Computed values

DyCu3Ga2 [P6/mmm] was studied in MACE-MPA-0 (machine-learned potential), where its volume equals 16 Å3/atom.
In experiments on LaGaO3 (R-3c), the volume is 11.91 Å³/atom (diffraction). Within r2SCAN, rhombohedral perovskite lanthanum gallate is found to have a volume of 12 Å3/atom.
Within PBEsol, orthorhombic Al1 In4 N3 Sb2 [Imm2, no. 44] is found to have a volume of 21 Å3/atom.
Within PBEsol, tetragonal C3 Si2 Ti1 [I-4m2, no. 119] (+0.75% axial strain in the [001] direction) is found to have a volume of 11 Å3/atom.
Within SevenNet-0 (machine-learned potential), orthorhombic Ni1 Si1 Zn1 [Pmmm, no. 47] is found to have a volume of 14 Å3/atom.
trigonal As1 S2 Y3 [P-3m1, no. 164] was studied in r2SCAN, where its volume equals 22 Å3/atom.
Within r²SCAN+D3(BJ), Zr3Se4Te2 [P-3m1] is found to have a volume of 27 Å3/atom.
hexagonal Au1 C2 S1 V4 [P-6m2, no. 187] was studied in r²SCAN+D3(BJ), where its volume equals 12 Å3/atom.
tetragonal Cl6 Ge1 K2 [I4/m, no. 87] was studied in PBEsol, where its volume equals 26 Å3/atom.
Within HSE06, tetragonal Nb6 Ta1 Zn1 [I4/mmm, no. 139] is found to have a volume of 18 Å3/atom.
Within PBEsol0, rhombohedral Al2 As3 In3 P2 [R3m, no. 160] is found to have a volume of 24 Å3/atom.
Within PET-OMat-S+D3(BJ) (machine-learned potential), monoclinic Cl6 Hg2 Mg1 [C2/m, no. 12] is found to have a volume of 25 Å3/atom.